Formula & Symmetry & System & Theory & Remark & Result & experimental value \\
\hline
orthorhombic Ba$_2$SiO$_4$ & Pnma & Sb incorporated on the Si sublattice, site fraction 1/4 & HSE06 & doubtful & calculated largest spacing between adjacent energy levels near the Fermi level 1.821 eV & - \\
InAl$_2$B$_2$As$_5$ & P1 & - & PBEsol & - & calculated energy of the lowest unoccupied state relative to the highest occupied state 0.068 eV & - \\
Ir$_2$Pt(0001) surface & P$\bar{3}$m1 & 20.0 Å slab & r2SCAN+SOC & - & electronic density of states near the Fermi level (within about 0.2 eV) 1.222 states/eV per atom & - \\
YNb$_2$B$_6$(10$\bar{1}$0) surface & P6/mmm & 9.4 Å slab & HSE06 & - & calculated E$_g$ 0.00 eV & - \\
Ba$_2$Sc$_2$O$_5$ & Pbam & Cs incorporated on the Ba sublattice, site fraction 1/8 & r2SCAN+rVV10 & - & net spin magnetisation per cell 0.996 Bohr magnetons; maximum atom-resolved spin moment 0.237 Bohr magnetons & - \\
A15 V$_3$Sb & - & Ga incorporated on the Sb sublattice, site fraction 1/8 & r2SCAN+SOC & - & electronic density of states near the Fermi level (within about 0.4 eV) 0.894 states/eV per atom & - \\
Zn$_2$OS(110) surface & I$\bar{4}$2d & 7.0 Å slab & r2SCAN+rVV10 & - & electron affinity 4.04 eV & - \\
Cu$_2$ZnSiSe$_4$ & Pmn2$_1$ & - & DD-r2SCANH & - & calculated largest spacing between adjacent energy levels near the Fermi level 1.753 eV; calculated energy of the lowest unoccupied state relative to the highest occupied state 1.753 eV & band gap 2.35 eV (roughly, a direct gap, at room temperature, by electrolyte electroreflectance, on a single crystal) \\
CoPd$_5$(100) surface & Cmmm & 5.7 Å slab & HSE03 & - & calculated E$_g$ 0.00 eV & - \\
V3Pd6Cu2Ag & Cmmm & - & r2SCAN & - & crystal density 10.05 g/cm3; average distance from each atom to its closest neighbor 2.652 angstrom; a 3.859 angstrom; lattice constant b 11.68 angstrom; c-axis lattice parameter 7.524 angstrom; average distance between Ag and its 12 nearest neighbours 2.770 angstrom & - \\
WRuO$_4$(100) surface & Cmmm & 13.5 Å slab & rev-vdW-DF2 & - & electronic density of states near the Fermi level (within about 0.2 eV) 0.604 states/eV per atom & - \\
Pt$_2$Pd$_8$Bi(100) surface & C2/m & 6.9 Å slab & HSEsol & - & electronic density of states near the Fermi level (within about 0.2 eV) 0.609 states/eV per atom & - \\
VRuPtNi & Pmmm & Ti substituting for V, 1 in 8 & vdW-DF2 & doubtful: it includes the strain energy of another functional's geometry & ΔE$_{sub}$ -1.18 eV & - \\
Mg$_3$CdSn$_2$O$_8$ & Pm & - & r2SCAN+D3(BJ)-ATM & - & max. Γ phonon freq. (computed cell) 695.9 cm⁻¹; energy of mixing ΔE$_{mix}$ (reference states: Cd$_2$SnO$_4$ and Mg$_2$SnO$_4$, both in space group Pbam) 24.49 meV atom⁻¹ & - \\
α-Sb$_2$Te$_3$ & - & - & r2SCAN+rVV10 & - & a 4.290 angstrom; c-axis lattice parameter 30.99 angstrom & a = 4.265, c = 30.444 Å (powder X-ray diffraction) \\
NbVI6 & P-31m & - & PBEsol+DMFT & - & long-time d-shell moment in the paramagnet (maximum over sites) 2.855 Bohr magnetons; largest equal-time local magnetic moment of any d shell 3.051 Bohr magnetons & - \\
Pt9Pd2Au & P4/mmm & neutral Pd-on-Pt antisite (site 1 of 4), 24-atom cell, from the pure elements & PET-OMAD-S (machine-learned potential) & - & formation energy E$_f$ -0.23 eV & - \\
SrSnF$_6$ & Fm$\bar{3}$m & Ga incorporated on the Sn sublattice, site fraction 1/4 & r2SCAN & - & a 8.720 angstrom; average nearest-neighbor distance at the 6-coordinate dopant site 1.891 angstrom; atomic volume change ΔΩ/Ω$_0$ -1.227 % & - \\
Ti$_2$TaNbCo$_{12}$ & P4/mmm & Mn incorporated on the Ti sublattice, site fraction 1/4 & PBEsol & - & electronic density of states near the Fermi level (within about 0.4 eV) 1.199 states/eV per atom & - \\
SrPtZn & P4/nmm & (100) surface, 4.3 Å film & r2SCAN & - & work function φ 2.61 eV & - \\
ScCu$_3$Ga$_2$ & P6$_3$/mmc & neutral interstitial Ga, 36-atom supercell & r2SCAN+SOC & - & electronic density of states near the Fermi level (within about 0.4 eV) 0.311 states/eV per atom & - \\
Mg$_2$In$_7$ & P$\bar{3}$1m & - & HSE06 & doubtful: the k-mesh, or the interpolation on it, may be too coarse & electronic density of states near the Fermi level (within about 0.2 eV) 0.249 states/eV per atom & - \\
K$_2$NaLi$_3$Ni$_2$O$_4$ & C222 & - & PBEsol & - & degree of spin polarisation around E$_F$ -96.70 %; max. Γ phonon freq. (computed cell) 688.7 cm⁻¹; maximum atom-resolved spin moment 0.731 Bohr magnetons & - \\
La3Ga2Ge4 & C2/m & (010) surface, 8.5 Å film & HISS & - & work function φ 3.81 eV & - \\